Q: What does r2SCAN give for the bismuth phosphide BiP5 (space group P21/m)?
A: The bulk modulus is 47 GPa.

Q: What does r2SCAN give for Nb3Sb2Te5 (space group I-43m)?
A: The bulk modulus is 98 GPa.

Task: estimate the r2SCAN result for the indium aluminum oxide InAlO3 (space group Pnma).
Answer: bulk modulus 220 GPa

Task: estimate the r2SCAN result for intermetallic Sc5Co4Ag (space group P4/mmm).
Answer: bulk modulus 95 GPa

Task: estimate the r2SCAN result for L21 InAu2Sc.
Answer: bulk modulus 117 GPa

Q: What does r2SCAN give for intermetallic CrRu5Ga4 (space group P4/mmm)?
A: The bulk modulus is 227 GPa.

Q: What does r2SCAN give for intermetallic BaMgPt2Al (space group I-4m2)?
A: The bulk modulus is 78 GPa.

Q: What does r2SCAN give for intermetallic TiCuSn2 (space group P4/nmm)?
A: The bulk modulus is 99 GPa.

Q: What does r2SCAN give for omega-titanium?
A: The bulk modulus is 119 GPa.
Experiment gives it a bulk modulus of 107 GPa (equation of state from high pressure-temperature diffraction).

Q: What does r2SCAN+rVV10 give for the magnesium antimonide MgSb (space group Pbca)?
A: The bulk modulus is 46 GPa.

Task: estimate the r2SCAN result for kieserite (MgSO4·H2O).
Answer: bulk modulus 58 GPa
As measured, it has a bulk modulus of 48.1 GPa (high-pressure XRD).

Q: What does r2SCAN give for Ba2Mg3Al (space group R-3m)?
A: The bulk modulus is 27 GPa.

Q: What does r2SCAN give for intermetallic Ti4WGa3 (space group I4/mmm)?
A: The bulk modulus is 147 GPa.

Task: estimate the r2SCAN result for the hafnium cobalt silicide HfCoSi (space group Pnma).
Answer: bulk modulus 181 GPa

Task: estimate the r2SCAN result for La3Pd4Ga2 (space group C2/m).
Answer: bulk modulus 82 GPa

Task: estimate the r2SCAN result for ScRh3Zn2 (space group P-3m1).
Answer: bulk modulus 176 GPa

Q: What does r2SCAN give for Ti4CoSb2 (space group I4/mcm)?
A: The bulk modulus is 95 GPa.

Q: What does r2SCAN give for intermetallic Y2Cu6Zn (space group P-3m1)?
A: The bulk modulus is 103 GPa.

Q: What does r2SCAN give for intermetallic Ni5Pd (space group Cmmm)?
A: The bulk modulus is 209 GPa.

Task: estimate the r2SCAN result for intermetallic ScZr2Nb (space group P4/mmm).
Answer: bulk modulus 85 GPa

Task: estimate the r2SCAN result for intermetallic Sc5Rh2 (space group C2/c).
Answer: bulk modulus 82 GPa

Task: estimate the r2SCAN result for Hf4TaC5 (space group I4/m).
Answer: bulk modulus 265 GPa

Task: estimate the r2SCAN result for intermetallic Hf6AuAl2 (space group P-62m).
Answer: bulk modulus 128 GPa

Q: What does r2SCAN give for the yttrium nickel silicide YNiSi2 (space group R-3m)?
A: The bulk modulus is 127 GPa.

Q: What does r2SCAN give for intermetallic La4PdCu (space group P4/mcc)?
A: The bulk modulus is 43 GPa.

Q: What does r2SCAN give for the strontium ruthenium oxide Sr11Ru10O33 (space group P-1)?
A: The bulk modulus is 161 GPa.

Task: estimate the r2SCAN result for intermetallic TaNiRh (space group P63/mmc).
Answer: bulk modulus 261 GPa

Task: estimate the r2SCAN+U+rVV10 result for MnMo2F12 (space group P-1).
Answer: bulk modulus 21 GPa

Task: estimate the r2SCAN result for Laves phase Ni3Ti2Si.
Answer: bulk modulus 198 GPa

Task: estimate the r2SCAN result for the calcium ruthenium oxide Ca2Ru2O7 (space group Ima2).
Answer: bulk modulus 158 GPa

Task: estimate the r2SCAN result for the lithium cobalt germanide LiCo2Ge (space group Fm-3m).
Answer: bulk modulus 131 GPa

Q: What does r2SCAN+rVV10 give for the titanium tantalum sulfide Ti2TaS6 (space group P-31m)?
A: The bulk modulus is 45 GPa.